Computed values

DFT-PBEsol predicts that witherite (barium carbonate) (remark: doubtful) has a hole mass (harmonic mean over directions) of 3.215 m_e. HSE06@PBE gives a 2D slab of Ga4SeS3 (+1.6% in-plane uniaxial strain perpendicular to the shortest lattice vector) (remark: doubtful) an electron affinity of 3.62 eV. PBE0@PBE predicts that lead metaniobate (space group R3) (under biaxial strain of +1.5% in the (0001) plane) has a theoretical band gap of 5.13 eV. PET-OMat-S (machine-learned potential) predicts that HfMoN2 (space group Imm2) has a lowest optical phonon at the zone centre (negative if imaginary) of 103.5 cm⁻¹. PET-OMAD-S (machine-learned potential) gives Al8P7As (space group Cm) an elastic Debye temperature of 458.4 K. r2SCAN+D3(BJ) gives SnW2MoS8 (space group P3m1) (ε_[11-20] = -1%, uniaxial) a volume of 18.9 Å³/atom. DFT-PBEsol gives wurtzite lithium chloride ([0001]–[11-20] shear strain: +1.5%) an energy relative to the unstrained cell of 0.119 meV/atom and a shear stress of 0.123 GPa. DFT-r2SCAN gives AgAuCuSn (space group P3m1) a density of states within about 0.2 eV of the Fermi level of 0.372 states/eV per atom and a mean Fermi velocity of 9.474 10⁵ m/s. DFT-PBE predicts that TaSbO5 (space group I4mm) (external pressure of 7.5 GPa) has a volume of 17.8 Å³/atom. DFT-PBEsol gives MgZn5STe5 (space group P3m1) an elastic Debye temperature of 217.5 K. DFT-r2SCAN predicts that SnGe2S2O4 (space group P1) has a volume of 17.9 Å³/atom. PET-OMat-S (machine-learned potential) predicts that MnFePd3Ni3 (space group P-4m2) (+2% biaxial strain in the (001) plane, other dimensions held) has an energy relative to the unstrained cell of 11.00 meV/atom and a mean in-plane stress, positive in tension of 6.436 GPa. rSCAN gives a 2D slab of BiSb3Se3Te3 a theoretical smallest direct gap of 1.073 eV. DFT-PBEsol predicts that CrFeCo4Ge2 (space group R-3m) (in the unit cell of CrFeRh4Ge2) has a theoretical band gap of 0.00 eV. WC predicts that PbSiC2 (space group P3m1) has a theoretical band gap of 0.00 eV. r2SCAN+rVV10 gives PtGeSb2Te5 (space group P3m1) (+1.5% biaxial strain in the (0001) plane) a density of states within about 0.2 eV of the Fermi level of 0.719 states/eV per atom. DFT-r2SCAN predicts that CuGaO2 (space group R3m) (+0.75% uniaxial strain along [11-20]) has a density of states within about 0.2 eV of the Fermi level of 0.334 states/eV per atom. DFT-PBE gives Cs4PbSnSe6 (space group Cm) (biaxially strained by +3% in the (001) plane, cell otherwise fixed) a theoretical smallest direct gap of 1.093 eV. TPSS predicts that KCu3O2 (space group R-3m) has a theoretical band gap of 1.37 eV. MACE-MPA-0 (machine-learned potential) predicts that Cu2ZnTiS4 (space group Pmn2_1) has a bulk modulus of 69 GPa. LAK predicts that IrOTe (space group P3m1) (remark: doubtful: it includes the strain energy of another functional's geometry) has a formation energy of -0.10 eV/atom. SevenNet-0 (machine-learned potential) predicts that cobalt aluminide (space group R-3m) has an energy relative to the Cm structure of 156.8 meV/atom. GFN1-xTB (tight binding) predicts that TiS (space group P-6m2) (-1% uniaxial strain along [0001]) has a volume of 15.6 Å³/atom. Experiment gives unstrained TiS (R-3m) a volume of 14.86 Å³/atom (diffraction). DFT-PBEsol gives BaCaTi2O6 (space group Amm2) a lowest optical phonon at the zone centre (negative if imaginary) of 94.29 cm⁻¹, a mean electronic relative permittivity of 5.479 and a long-wavelength refractive index (mean over directions) of 2.341.